{"compound": "BeCdSn2P4", "space_group": "I-4", "system": "(110) surface", "method": "r²SCAN", "surface energy [J/m²]": 0.8}
{"compound": "orthorhombic RbB3O5", "space_group": "#19", "method": "r²SCAN", "shear modulus [GPa]": 19, "Young's modulus [GPa]": 45}
{"compound": "monoclinic Mg17AgAl11", "space_group": "#8", "method": "r²SCAN", "volume [Å³ per atom]": 20}
{"compound": "orthorhombic MnFe2Ga3(131) surface", "space_group": "#65", "method": "r²SCAN", "adsorption energy of H by r2SCAN [eV]": -0.29, "adsorption energy of O by r2SCAN [eV]": -0.29, "adsorption energy of H less that of O by r2SCAN [eV]": 0.00}
{"compound": "Y4SnN3", "space_group": "P63/mmc", "system": "neutral N vacancy, N-rich", "method": "r²SCAN+rVV10", "formation energy [eV]": 4.8}
{"compound": "orthorhombic MnAl6", "system": "compare: mixture", "method": "RPBE against the same mixture relaxed again", "energy in RPBE above the mixture of its competing phases [meV per atom]": -19}
{"compound": "orthorhombic Cd4OS3", "space_group": "#31", "system": "antimony dopant on a sulfur site", "method": "r²SCAN, against HSE06's band edges", "defect's donor level, below the conduction-band bottom [eV]": 0.78, "defect's acceptor level, above the valence-band top [eV]": 1.42}
{"compound": "AgCuS", "space_group": "Pnma", "method": "HSE06", "theoretical least direct gap [eV]": 1.22, "theoretical band gap with spin-orbit coupling [eV]": 1.22, "measured": "AgCuS (room-temperature orthorhombic (beta), Cmc21): band gap = 0.9 eV (optical diffuse reflectance)"}
{"compound": "cubic TiW2Re(210) surface", "space_group": "#216", "method": "r²SCAN", "surface energy [J/m²]": 3.6}
{"compound": "InO", "space_group": "I4/mmm", "system": "(101) surface", "method": "r²SCAN", "surface energy [J/m²]": 0.7}
{"compound": "monoclinic SbS2", "space_group": "#12", "system": "germanium dopant on an antimony site", "method": "the study of a defect (r²SCAN+rVV10, against HSE06's band edges)", "defect's formation energy in mid-gap, under the growth that favours it [eV]": 0.52}
{"compound": "monoclinic Sc5Te6", "space_group": "#12", "method": "r²SCAN+rVV10", "volume [Å³ per atom]": 27}